At the r2SCAN+rVV10 level, thallium gadolinium bromide (Tl3GdBr6) (space group C2) (remark: the magnetic order is undecided) shows a max. atomic moment of 6.97 μB, a magnetisation μ_0M of 0.21 T and an energetic preference for ferromagnetism over the lowest-lying alternative ordering of 0.0 meV per magnetic atom.
At the r2SCAN+rVV10 level, the (001) surface of calcium copper silicide (Ca3CuSi2) (space group Pnma) shows a surface energy γ of 1.0 J/m².
At the the study of a defect (r2SCAN, against HSE06's band edges) level, interstitial Au in Fe3Al2Si3 (space group P-1) shows an E_form (mid-gap Fermi level, growth conditions favoring the defect) of 4.42 eV and a ΔE_f of the interstitial (E_F at mid-gap, μ of the pure element) of 3.50 eV.
At the r2SCAN+rVV10 level, NbGaGe (space group Fdd2) shows a ΔH_f of -0.4 eV per atom.
At the r2SCAN+rVV10 level, Hf2Sb3Te (space group Cm) shows a G of 51 GPa and a Young's modulus of 128 GPa.
According to HSE06 hybrid DFT, CsTmSiS4 (space group P212121) (remark: 4f levels left out) has a calculated band gap of 4.0 eV.
At the r2SCAN meta-GGA level, the (20-21) surface of zinc scandium nitride (ZnSc3N2) (space group P6_3/mmc) (remark: perhaps lowered by a distortion) shows a surface energy γ of 1.3 J/m².
According to QSGW, magnesium beryllium telluride (MgBeTe2) (space group I-42d) has a calculated band gap of 3.9 eV.
At the r2SCAN+rVV10 level, strontium indium oxide (Sr3InO) (space group Pm-3m) shows a calculated density of 4.71 g/cm^3, a decomposition energy ΔE_d (compound minus competing phases) of -14 meV per atom, an atomization energy per atom of 3.76 eV per atom and an electronic DOS g(E_F) of 0.37 per eV per atom.
At the r2SCAN meta-GGA level, copper beryllium tin telluride (Cu2BeSnTe4) (space group I-42m) shows a calculated density of 5.88 g/cm^3, an atomization energy per atom of 3.22 eV per atom and an electronic DOS g(E_F) of 0.058 per eV per atom.
At the r2SCAN+rVV10 level, AgBiOS (space group P4/nmm) shows a ΔH_f of -0.8 eV per atom.
At the HSE06 hybrid DFT level, La3InTe6 (space group Cmc21) shows a calculated band gap of 1.6 eV.
According to r2SCAN+rVV10, against HSE06's band edges, the point defect Ni_i in MgCdGe2As4 (space group I-4) has a defect donor level below the conduction band edge of 0.87 eV and a depth ΔE of the deepest defect level from the closer of E_c and E_v of 0.24 eV.
At the r2SCANh level, LuIn7Si8O28 (space group C2) (no spin) shows a calculated band gap of 4.7 eV.
At the a hybrid's calculation of manganese's light (HSE06 ΔSCF on r2SCAN+U's structure, scaled to measurement) level, magnesium cadmium tungsten oxide (Mg2CdWO6) (space group R3) shows an emission energy E_em of Mn²⁺ of 1.616 eV.
At the r2SCAN meta-GGA level, Sc2SiTe (space group I4_1/amd) shows a bulk modulus B of 71 GPa.
According to r2SCAN meta-GGA, a dilute Mn solute in hcp Hf (space group P63/mmc) has a solution energy of Mn on the Hf site of 0.31 eV, a heat of solution of manganese on the hafnium sublattice at the solubility limit of 0.60 eV and a volume change per Mn atom substituting for Hf of -6.4 Å^3.
At the the study of a defect (r2SCAN, against HSE06's band edges) level, the point defect O_i in ilmenite LiNbO3 shows an E_form (mid-gap Fermi level, growth conditions favoring the defect) of 2.23 eV and a ΔE_f of the interstitial (E_F at mid-gap, μ of the pure element) of 1.10 eV.
According to r2SCAN+rVV10, the (110) surface of Tl2CdBr2Cl2 (space group I4/mmm) has a surface energy γ of 0.3 J/m².
At the r2SCANh level, LiBa16Cu15O24 (space group Cm) (no spin) shows a calculated band gap of 3.1 eV.
According to r2SCAN meta-GGA, the Ca-Al-Bi compound Ca5Al2Bi6 (space group Pbam) has a lowest antisite pair formation energy of 1.58 eV.
According to the study of a defect in DD-RSH-CAM (with r2SCAN+rVV10's lattice and size correction), the point defect F_i in alpha-As4S4 has a depth of the defect donor level below the conduction band edge (DD-RSH-CAM functional) of 1.87 eV, a defect acceptor level above the VBM (DD-RSH-CAM) of 1.29 eV and a DD-RSH-CAM depth of the defect's deepest level from the nearer band edge of 1.29 eV.
According to HSEsol, magnesium zinc titanium oxide (MgZn15Ti16O48) (space group R3) has a ΔH_f of -2.6 eV per atom.
According to the study of doping limits (r2SCAN+rVV10, against HSE06's band edges), Hg2CdSe2S (space group Cm) has a p-type doping limit above the VBM of 0.07 eV and an n-type doping limit (E_CBM − E_F) of -0.81 eV.
According to r2SCAN+rVV10, In31IrTe16Se32 (space group Cm) has a calculated density of 5.18 g/cm^3, a decomposition energy ΔE_d (compound minus competing phases) of 45 meV per atom and an atomization energy per atom of 3.24 eV per atom.
At the r2SCAN meta-GGA level, the (015) surface of Sm2CoC (space group Immm) shows a surface energy γ of 1.1 J/m².
At the r2SCAN+rVV10 level, the (100) surface of mercury cadmium vanadium telluride (Hg8Cd3VTe12) (space group P1) shows a surface energy γ of 0.3 J/m².
At the r2SCAN meta-GGA level, the (211) surface of Ru-Sn compound RuSn (space group Pm-3m) shows a surface energy γ of 1.2 J/m².
At the r2SCAN meta-GGA level, strontium gallium oxide (Sr2Ga2O5) (space group Pbca) shows a ΔH_f of -2.6 eV per atom.
According to r2SCAN meta-GGA, rubidium barium osmium oxide (Rb2BaOsO6) (space group C2/m) has a calculated density of 5.60 g/cm^3, a decomposition energy ΔE_d (compound minus competing phases) of 4 meV per atom and an atomization energy per atom of 4.66 eV per atom.
At the r2SCAN+rVV10 level, silver gallium telluride (AgGaTe2) (space group I-42d) shows a proportion of the equilibrium crystal habit covered by {001} faces of 0.0 %.
At the the study of doping limits (r2SCAN, against HSE06's band edges) level, ordered Cd0.2Zn0.8Te (space group I-4) shows a p-type doping limit above the VBM of -0.48 eV and an n-type doping limit (E_CBM − E_F) of 0.18 eV.